First-principles data

Ba3Y4O9 in R3, Pt substituting for Y (site 2 of 4), 1 in 8 by HSE06 → calculated widest gap in the density of states around E<sub>F</sub> 2.793 eV, calculated electronic gap between occupied and empty levels 1.584 eV, total magnetic moment per cell 1 μB, largest single-site spin moment (m<sub>max</sub>) 0.520 μB [experiment: undoped Ba3Y4O9 (R3): band gap = 5.59 eV (powder, diffuse reflectance)]
TiHf<sub>4</sub>C<sub>2</sub>N<sub>3</sub> in No. 71, C-site P, 1 in 6 by GGA-PBEsol → ΔE<sub>sub</sub> 1.63 eV
(100) yttrium tantalate surface in No. 31, 3.5 Å film by r2SCAN+rVV10 → calculated VBM–CBM gap 4.03 eV [experiment: YTaO4 (phase not stated): optical gap = 5.1 eV (undoped, absorption and luminescence spectra)]
Ag<sub>3</sub>Pt<sub>5</sub> in No. 65, neutral vacant Ag site (next to 4 Ag and 8 Pt), 32-atom cell, Pt-rich by HSE06 (remark: doubtful: it includes the strain energy of another functional's geometry) → ΔE<sub>f</sub> 1.08 eV
MgCd2STe2 in Imm2, (010) surface, 13.2 Å film by HISS → ionisation energy 6.29 eV
Zn<sub>2</sub>Pd<sub>6</sub>B, (111)-oriented film, about 9 Å thick (on the ordered crystal's own axes), with Ni for the outermost Pd by vdW-DF-cx (remark: doubtful) → N(E) within ~0.2 eV of E<sub>F</sub> 0.763 states/eV per atom
(100) Pt<sub>2</sub>ZrSi<sub>2</sub> surface in No. 129, 3.9 Å film by HSE06 (remark: doubtful: it includes the strain energy of another functional's geometry) → γ<sub>surf</sub> 1.68 J m⁻²
potassium metaborate in No. 167, B-site Sn, 1 in 12 by HSE06 → calculated widest gap in the density of states around E<sub>F</sub> 3.082 eV, calculated electronic gap between occupied and empty levels 1.956 eV, total magnetic moment per cell 1 μB, largest single-site spin moment (m<sub>max</sub>) 0.245 μB
nickel disilicide in No. 225, neutral vacant Si site, 24-atom cell by LDA → N(E) within ~0.4 eV of E<sub>F</sub> 0.277 states/eV per atom
(110) zircon-type thulium vanadate surface, 5.0 Å film by PBEsol+SOC → total magnetic moment per atom 0.30 Bohr magnetons per atom
BaGdO3 in R-3c, (10-10) surface, 5.3 Å film by GGA-PBEsol → ionisation energy 4.60 eV
stannite copper zinc germanium selenide in No. 121, Zn-site In, 1 in 4 by LDA (remark: doubtful: it includes the strain energy of another functional's geometry) → ΔE<sub>sub</sub> 0.71 eV
Ga<sub>5</sub>InAs<sub>6</sub> in No. 115, Ga-site Si (site 3 of 3), 1 in 20 by r²SCAN → length of lattice vector a 4.066 Å, c 17.22 Å, average of the 4 shortest interatomic distances from the doping site 2.406 Å, relative variation of the volume per atom 0.316 %
CoSc<sub>2</sub>SiGe in No. 12, Sc-site Hf (6-fold site), 1 in 12 by PET-MAD-S 1.6 (machine-learned potential) → ΔE<sub>sub</sub> 0.36 eV
TiLaPO in No. 129, P-site S, 1 in 8 by GGA-PBEsol → N(E) within ~0.4 eV of E<sub>F</sub> 0.519 states/eV per atom
BeNaKGeCl<sub>6</sub> in No. 146 by HSE06 → calculated VBM–CBM gap 5.34 eV
neptunium trichloride in No. 176 by HSEsol → total magnetic moment per atom 1.00 Bohr magnetons per atom
Ag<sub>2</sub>BaSiSe<sub>2</sub>Te<sub>2</sub> in No. 42, Se-site Br, 1 in 8 by OFR2 (remark: doubtful: it includes the strain energy of another functional's geometry) → ΔE<sub>sub</sub> 0.45 eV
Pd<sub>2</sub>NiPtLa<sub>4</sub> in No. 25 by optB88-vdW (remark: doubtful: it includes the strain energy of another functional's geometry) → E<sub>mix</sub> (ref. La<sub>4</sub>PtPd<sub>3</sub> and La<sub>4</sub>PtNi<sub>3</sub>, both Pmm2) 5.750 meV/atom
aluminum arsenide, As-site Br, 1 in 27 by HSE06 → calculated widest gap in the density of states around E<sub>F</sub> 2.020 eV [experiment: undoped AlAs (F-43m): band gap = 2.23 eV]
D019 GaFe<sub>3</sub>, Ga-site Ni, 1 in 6 by GGA-PBEsol → N(E) within ~0.4 eV of E<sub>F</sub> 1.024 states/eV per atom, DOS spin polarization near E<sub>F</sub> 11.43 %, total magnetic moment per cell 34.37 μB, largest single-site spin moment (m<sub>max</sub>) 2.002 μB
(101) In<sub>4</sub>Sc<sub>4</sub>Y<sub>5</sub> surface in No. 87, 8.8 Å film by r²SCAN → calculated VBM–CBM gap 0.00 eV
SnPt<sub>12</sub>Y<sub>3</sub> in No. 123 by HSE06 → N(E) within ~0.4 eV of E<sub>F</sub> 0.482 states/eV per atom
MAX-phase GaTi<sub>2</sub>N by MS1 → N(E) within ~0.4 eV of E<sub>F</sub> 0.400 states/eV per atom